Within HSE06, NiKP3O9 (space group R3) is found to have a calculated band gap of 6.1 eV.
Within HSEsol, the indium gold antimonide InAu2Sb3 (space group P3m1) (P = 1.5 GPa) is found to have a calculated band gap of 0.0 eV.
Within HSEsol, the yttrium scandium tantalum oxide Y2ScTaO7 (space group Cmmm) (cell parameters taken from La2ScTaO7) is found to have a calculated band gap of 4.5 eV.
Experimentally, GeS0.25Se0.75 (alloy, Pnma) has a band gap of 1.27 eV (nanostructure, diffuse reflectance). Within HSE06@PBE, Ge4SSe3 (space group Pm) (ε_biax = -0.8% in the (001) plane) is found to have a calculated band gap of 1.1 eV.
Within HSE06, In2PAs (space group P-4m2) ([110]–[001] shear strain: +1.2%) is found to have a calculated band gap of 0.9 eV.
Within r²SCAN, GaAgSeTe (space group Cm) is found to have a calculated band gap of 0.0 eV.
Within B3LYP, ZrHfSrBaO6 (space group Pmmm) is found to have a calculated band gap of 5.4 eV.
InGaAlP3 (space group Cc) was studied in HSE06@PBE, where its calculated band gap equals 2.3 eV.
ZnGeO2 (space group Cmc2_1) was studied in GW (G0W0 from PBE), where its calculated band gap equals 2.2 eV.
Experimentally, unstrained NbP (I41md) has a band gap of 0 eV (a metal, no gap). Within WC, niobium monophosphide (space group Pnma) (ε_biax = +3.6% in the (100) plane) is found to have a calculated band gap of 0.0 eV.
intermetallic Fe3Pt2Ni3 (space group Pmmm) ([100]–[010] shear strain: +3%) was studied in PBE, where its calculated band gap equals 0.0 eV.
Within RPBE, MgHg2N2 (space group I4/mcm) is found to have a calculated band gap of 0.0 eV.
Within WC, In2TeS (space group R-3m) is found to have a calculated band gap of 0.0 eV.
marcasite FeS2 (space group Pnnm) (-1% biaxial strain in the (001) plane) was studied in PBE, where its calculated band gap equals 0.9 eV.
Within GFN1-xTB (tight binding), SnC5Si2 (space group Cm) (remark: doubtful: it relaxed to a cell whose proportions differ from the given one's by over 8%) is found to have a calculated band gap of 0.0 eV.
Within HSE03, Cd2MgSSe2 (space group Imm2) is found to have a calculated band gap of 2.0 eV.
the magnesium sulfide MgS2 (space group C2/m) was studied in r²SCAN, where its calculated band gap equals 1.4 eV.
HfSnO4 (space group R-3m) was studied in PBEsol, where its calculated band gap equals 2.3 eV.
Within PBEsol, Ga4PBi2Sb (space group I-42m) (at 1 GPa) is found to have a calculated band gap of 0.0 eV.
In the lab, unstrained AlPO4 (phase not stated) shows an optical gap of 8.1 eV. aluminum orthophosphate (space group I-4) (ε_biax = +1% in the (001) plane) was studied in GW (G0W0 from PBE), where its calculated band gap equals 9.0 eV.
When PbGeO3 (phase not stated) is measured, the optical gap is 3.94 eV (powder, nanostructure, flower-like microstructures of nanorods 100-300 nm wide, optical absorption edge). PbGeO3 (space group Cmcm) was studied in rev-vdW-DF2, where its calculated band gap equals 1.6 eV.
Within HSE06@PBE, the magnesium zinc oxide Mg2ZnO3 (space group C2/m) is found to have a calculated band gap of 4.7 eV.
Experimentally, InSb (F-43m) has a band gap of 0.17 eV (zincblende, 300 K). Within PBEsol0, zinc-blende InSb (space group F-43m) (remark: doubtful: the run may have ended in a false, metastable or unconverged electronic or spin state) is found to have a calculated band gap of 0.0 eV.
intermetallic ScAl (space group Fd-3m) was studied in WC, where its calculated band gap equals 0.0 eV.